First-principles data

TaHSe2 (space group R3m, rhombohedral) was studied in r2SCAN+rVV10, where its volume equals 17.0 Å^3/atom.
Within r2SCAN meta-GGA, a random substitutional alloy of HfMnAl (space group P63/mmc, hexagonal) is found to have a volume of 16.6 Å^3/atom.
Within r2SCAN+rVV10, Cd5SeS4 (space group R3m) is found to have a volume of 25.7 Å^3/atom.
Measurements on PbS (Fm-3m) find a volume of 25.91 Å³/atom (150 K, diffraction). galena (PbS) was studied in r2SCAN+rVV10, where its volume equals 26.2 Å^3/atom.
FeBiLaCaO6 (space group Pc, monoclinic) was studied in r2SCAN meta-GGA, where its volume equals 13.4 Å^3/atom.
Within r2SCAN meta-GGA, a random substitutional alloy of Co0.75Sc0.25Pt3 (space group Pm-3m, cubic) is found to have a volume of 14.8 Å^3/atom.
Ti2PdS6 (space group P-1, triclinic) was studied in r2SCAN+rVV10, where its volume equals 19.3 Å^3/atom.
Within r2SCAN+rVV10, CrBiS3 (space group P21/m, monoclinic) is found to have a volume of 21.9 Å^3/atom.
A random substitutional alloy of SrW0.5Cr0.5O4 (space group I41/a, tetragonal) was studied in r2SCAN meta-GGA, where its volume equals 14.3 Å^3/atom.
Within r2SCAN meta-GGA, a random substitutional alloy of Ni0.254Rh0.746 (space group Fm-3m, cubic) is found to have a volume of 13.1 Å^3/atom.
In the lab, ZrO2 (Fm-3m) shows a volume of 11.34 Å³/atom (diffraction). Within r2SCAN meta-GGA, cubic ZrO2 (space group Fm-3m) is found to have a volume of 11.0 Å^3/atom.
In the lab, TlTeF5 (Pnma) shows a volume of 17.93 Å³/atom (diffraction). TlTeF5 (space group Pnma) was studied in r2SCAN+rVV10, where its volume equals 16.7 Å^3/atom.
Within r2SCAN+U, CrAsO4 (space group Pnma) is found to have a volume of 11.2 Å^3/atom.
Within r2SCAN meta-GGA, a random substitutional alloy of (Ta0.75Cr0.25)2AlC (space group P63/mmc, hexagonal) is found to have a volume of 13.8 Å^3/atom.
Within r2SCAN+rVV10, a random substitutional alloy of (Bi0.25Tb0.75)2S3 (space group Pnma, orthorhombic) is found to have a volume of 22.2 Å^3/atom.
In experiments on AgVO3·H2O (Pnma), the volume is 12.87 Å³/atom (diffraction). Within r2SCAN+rVV10, AgVO3·H2O (space group Pnma, orthorhombic) is found to have a volume of 11.7 Å^3/atom.
A random alloy of Ta2Ni0.25Si0.75 (space group I4/mcm) was studied in r2SCAN meta-GGA, where its volume equals 15.9 Å^3/atom.
Within r2SCAN+rVV10, PbSrBr4 (space group P2/m, monoclinic) is found to have a volume of 35.9 Å^3/atom.
Within r2SCAN meta-GGA, a random substitutional alloy of IrAs2.25Sb0.75 (space group Im-3, cubic) is found to have a volume of 20.8 Å^3/atom.
A random alloy of Ca0.5Sr3.5IrO6 (space group R-3c) was studied in r2SCAN meta-GGA, where its volume equals 14.6 Å^3/atom.
Within r2SCAN+rVV10, PdCa2Si (space group R3m, rhombohedral) is found to have a volume of 28.5 Å^3/atom.
In experiments on CuLaS2 (P21/c), the volume is 20.86 Å³/atom (diffraction). CuLaS2 (space group P21/c, monoclinic) was studied in r2SCAN meta-GGA, where its volume equals 20.8 Å^3/atom.
A random substitutional alloy of Zn0.5Cu0.5WO4 (space group P2/c, monoclinic) was studied in r2SCAN meta-GGA (remark: The cell didn't keep the structure that is given, since it was strained by 4%, so its values are those of a distorted form), where its volume equals 11.0 Å^3/atom.
SnNb2C MAX phase was studied in r2SCAN meta-GGA, where its volume equals 15.9 Å^3/atom.